Simulation summary

Crystal, Space group, System, expt., Theory, Remark, Result
ordered Ta1.5Nb0.5O5, "Pm, no. 6", "neutral O vacancy defect (VO) (site 8 of 10), 28-atom supercell, referenced to the pure elements", -, LDA, doubtful: it includes the strain energy of another functional's geometry, defect formation enthalpy ΔH_f 6.70 eV
Ta2CN, "P3m1, no. 156", "neutral C vacancy defect (VC), cell size N_atoms = 36", -, r2SCAN+D3(BJ), -, electronic density of states near the Fermi level (within about 0.4 eV) 0.443 states/eV per atom
alpha-KHF2, "I4/mcm, no. 140", "(100)-oriented surface, 11.2 Å thick", -, PBEsol, -, IP 8.31 eV
ZrSn2Se5S, -, freestanding sheet, -, rSCAN, doubtful: it includes the strain energy of another functional's geometry, alloy formation energy referenced to the corresponding ZrSn2S6 and ZrSn2Se6 sheets -10.04 meV per atom
Al3BAs4, "R3m, no. 160", "neutral As-on-B antisite (AsB), cell size N_atoms = 32", -, PBEsol, -, mean outward NN displacement Δr around the defect 0.288 angstrom; maximum atomic displacement in the host lattice 0.363 angstrom
ordered Cd0.5Hg0.5Te, "P-4m2, no. 115", -, -, PBE, -, average volume per atom 36.6 Å^3/atom
CaCrO4, I41/amd, "neutral Ca vacancy, 36-atom cell", -, r2SCAN+rVV10, "doubtful: the moment doesn't fit the electron count, so bands are partly filled on this k-mesh", computed largest gap near E_F 2.432 eV; computed gap between the highest occupied and lowest unoccupied levels 0.000 eV
ordered Hf1.5Ti0.5N, "Cc, no. 9", "Bi substituting for Ti (BiTi), 1 of 6 replaced", -, r2SCAN, -, electronic density of states near the Fermi level (within about 0.4 eV) 0.470 states/eV per atom
Sb2Se3, "Pnma, no. 62", "freestanding sheet, thickness 1 layer", bulk Sb2Se3 (Pnma): band gap 1.15 eV, HSE06@PBE, -, computed energy gap 1.34 eV
LiInTe2, "P4/mmm, no. 123", "neutral Te vacancy defect (VTe) (next to 4 In and 2 Li), 32-atom supercell, referenced to the pure elements", -, r2SCAN+D3(BJ)+SOC, doubtful: it includes the strain energy of another functional's geometry, defect formation enthalpy ΔH_f 1.12 eV
Au5CuSn6, "P-3m1, no. 164", -, -, r2SCAN, -, computed energy gap 0.00 eV
Fe2Ni, -, "slab model of the (10-10) surface, around 10 Å thick, {211} surface in the parent cubic setting, substitutional Mn on the outermost Fe sites", -, PBE, -, net magnetic moment μ 2.26 μB/atom
HfTiN, "Cmmm, no. 65", -, -, PBEsol, -, average volume per atom 13.5 Å^3/atom
TiNb2MoSi8, "C222, no. 21", "neutral Si vacancy defect (VSi) (next to 1 Mo, 3 Nb, 9 Si and 1 Ti), cell size N_atoms = 24", -, r2SCAN, -, electronic density of states near the Fermi level (within about 0.4 eV) 0.362 states/eV per atom
NiPS3, "C2/m, no. 12", "neutral S-on-P antisite (SP), cell size N_atoms = 30", -, PBE, -, computed gap between the highest occupied and lowest unoccupied levels 0.000 eV
CaCu2O3, "Pmmn, no. 59", "neutral Ca vacancy defect (VCa), cell size N_atoms = 24", -, PBE, -, electronic density of states near the Fermi level (within about 0.4 eV) 0.396 states/eV per atom
beta-PtI2, P21/c, "(001) surface, 13.6 Å film", -, PBEsol, -, mean nearest-neighbor separation 2.598 angstrom; geometric slab thickness excluding atomic radii 13.44 angstrom; minimum interatomic distance 2.581 angstrom
PdPb2, "I4/mcm, no. 140", "Ga substituting for Pb (GaPb), 1 of 16 replaced", -, PBE, -, substitutional energy -0.02 eV
WMo2S3Se3, "Cm, no. 8", "neutral S vacancy defect (VS) (site 1 of 3), cell size N_atoms = 27", -, HSE06@PBE, -, computed largest gap near E_F 0.823 eV; computed gap between the highest occupied and lowest unoccupied levels 0.823 eV
PtNiAl3, P3m1, "(11-20) surface, 8.3 Å film", -, PBE, -, surface energy σ 1.49 J/m^2
NiAsSe, "P2_13, no. 198", "Si substituting for As (SiAs), 1 of 8 replaced", -, PBE, -, lattice parameter along the a axis 5.861 angstrom; average nearest-neighbor distance at the 4-coordinate dopant site 2.393 angstrom; ΔV_atom/V_atom -0.932 %
HfWTe8, P422, "(100) surface, 13.2 Å film", -, RPBE, -, surface energy σ 0.09 J/m^2
ordered Zr0.25Ti0.75Si2, "Amm2, no. 38", "neutral Zr-on-Ti antisite (ZrTi) (site 1 of 2), cell size N_atoms = 36", -, PBE, -, electronic density of states near the Fermi level (within about 0.4 eV) 0.286 states/eV per atom
Ga3P2As, "Imm2, no. 44", "(010)-oriented surface, 11.7 Å thick", -, HSE06@PBE, -, computed energy gap 1.55 eV
ordered GeAs0.5P0.5, "Cm, no. 8", "freestanding sheet, thickness 1 layer", -, PBE+D3(BJ), -, enthalpy of formation 0.08 eV per atom
C15 ZrV2, Fd-3m, "Ta substituting for V, 1 in 16", -, r2SCAN, "doubtful: the cells may differ in a second way, such as a distortion that only some of them made, so their differences needn't come from the stated change", electronic density of states near the Fermi level (within about 0.4 eV) 1.629 states/eV per atom
LiAu3, "Pm-3m, no. 221", "(111)-oriented surface, 9.2 Å thick", -, PBE, doubtful: it includes the strain energy of another functional's geometry, surface energy σ 0.70 J/m^2
GaAl2P3, "P3m1, no. 156", "(11-20)-oriented surface, 5.8 Å thick", -, HSE06@PBE, -, computed energy gap 1.16 eV
Rb2Al2As2O7, "Imm2, no. 44", "N substituting for O (NO) (3-fold site), 7.14% N substitution", -, HSE06@PBE, "doubtful: differences from other cells or methods may come from unequal k-meshes, smearings or other settings", largest atomic spin magnetic moment 0.278 μ_B
SnS2, -, "As substituting for S in a sheet, 1 in 24", -, HSE06+D3(BJ), -, computed largest gap near E_F 1.185 eV; computed gap between the highest occupied and lowest unoccupied levels 0.524 eV; total spin magnetic moment of the cell 1 μ_B; largest atomic spin magnetic moment 0.246 μ_B
Ca2Pt3O8, "R-3m, no. 166", -, "a = 6.196, c = 15.404 Å (diffraction)", LDA, -, lattice parameter along the a axis 6.192 angstrom; c-axis lattice parameter 15.02 angstrom; ρ_calc 7.924 g/cc; mean nearest-neighbor separation 2.051 angstrom; mean separation ⟨d⟩ between calcium and its 6 closest neighbors 2.319 angstrom
ordered In0.5Ga0.5Se, "R3m, no. 160", "freestanding sheet, 2-layer stack", -, HSE06@PBE, doubtful, electron affinity (EA) 4.44 eV